First-principles data

r2SCAN gives Sc3RuAg2 in P4/mmm an E_f of -0.45 eV/atom.
r2SCAN predicts that Cd2Hg4S3Se3 in Cm has an E_f of -0.42 eV/atom.
r2SCAN+rVV10 predicts that L12 TiIr3 in Pm-3m has an E_f of -0.78 eV/atom.
r2SCAN predicts that ZrMoSi in Pnma has an E_f of -0.77 eV/atom.
HSE06 predicts that Ni8Cu3 in C2/m, #12 (remark: doubtful: it includes the strain energy of another functional's geometry) has an E_f of 0.01 eV/atom.
PBEsol predicts that Hf2MnIr in P4/mmm has an E_f of -0.61 eV/atom.
PET-OMAD-S (machine-learned potential) gives Mg2PbSnTe4 in P2/m, #10 an E_f of -0.56 eV/atom.
HSE06 gives V4W in R-3m, #166 (remark: doubtful: it includes the strain energy of another functional's geometry) an E_f of -0.03 eV/atom.
r2SCAN gives Ag2SiSTe2 in Cmc21 an E_f of -0.18 eV/atom.
PET-MAD-S 1.6 (machine-learned potential) gives K2Sr2STe2 in Immm, #71 an E_f of -1.68 eV/atom.
LDA gives Ca3Mg5C16 in Fmmm, #69 (remark: doubtful: it includes the strain energy of another functional's geometry) an E_f of 0.41 eV/atom.
r2SCAN predicts that MnAl3 in P4_2/mnm, #136 has an E_f of -0.13 eV/atom. Experimentally, MnAl3 (phase not stated) has a formation enthalpy of -15.3 kcal/mol (298 K).
PET-MAD-S 1.6 (machine-learned potential) gives BaSrRhGe in R3m an E_f of -0.59 eV/atom.
r2SCAN+rVV10 gives BaAg5Zn2 in Immm (remark: doubtful: it includes the strain energy of another functional's geometry) an E_f of -0.07 eV/atom.
PBEsol gives La2Cu2O5 in C2/m, #12 an E_f of -2.21 eV/atom.
r2SCAN-L predicts that HfZr2Zn3 in P4/mmm (remark: doubtful: it includes the strain energy of another functional's geometry) has an E_f of -0.27 eV/atom.
BEEF-vdW gives NaSr3Sb2H in Immm, #71 (remark: doubtful: it includes the strain energy of another functional's geometry) an E_f of -0.87 eV/atom.
SevenNet-0 (machine-learned potential) predicts that CdHgSe2 in Cm has an E_f of -0.41 eV/atom.
MS1 predicts that MnNi3Te4 in P-43m, #215 (remark: not the ground state; doubtful: it includes the strain energy of another functional's geometry) has an E_f of -0.16 eV/atom.
r2SCAN predicts that Ag2SeO4 (silver(I) selenate) in Fddd, #70 has an E_f of -0.54 eV/atom. In the lab, Ag2SeO4 (Fddd) shows a formation enthalpy of -422.51 kJ/mol (powder, 298 K, solution calorimetry).
PET-OMAD-S (machine-learned potential) predicts that wurtzite-stannite copper zinc tin sulphide has an E_f of -0.49 eV/atom. Measurements on Cu2ZnSnS4 (I-4) find a formation enthalpy of -468 kJ/mol (at 298 K, by reaction calorimetry from simple sulphides).
SevenNet-0 (machine-learned potential) predicts that HfV3Co4Si4 in Pm has an E_f of -0.68 eV/atom.
MACE-MPA-0 (machine-learned potential) predicts that LuScFe4C4 in F222, #22 has an E_f of -0.32 eV/atom.
LDA gives LaTa2Ir2 in I4/mmm, #139 an E_f of -0.54 eV/atom.
HSE06 predicts that Fe5Co6Al in Immm (remark: doubtful: it includes the strain energy of another functional's geometry) has an E_f of -0.44 eV/atom.
HSE06 gives Ti8Co7Ir in I4/mmm, #139 (remark: doubtful: it includes the strain energy of another functional's geometry) an E_f of -0.63 eV/atom.
PBEsol predicts that MgBeSi2As3P in P1, #1 has an E_f of -0.23 eV/atom.
r2SCAN predicts that Mo2Ru3Ni in P3m1, #156 has an E_f of 0.13 eV/atom.
r2SCAN+rVV10 predicts that GePTe3 in P2_1/m, #11 has an E_f of 0.09 eV/atom.
MACE-MPA-0 (machine-learned potential) gives SrBiO2Br in P2_1/m, #11 an E_f of -2.11 eV/atom.
r2SCAN+SOC predicts that LuPd4 in I4/m, #87 (remark: doubtful: it includes the strain energy of another functional's geometry) has an E_f of -0.69 eV/atom.
r2SCAN+rVV10 predicts that HfTi3Pd2 in P4mm, #99 has an E_f of -0.47 eV/atom.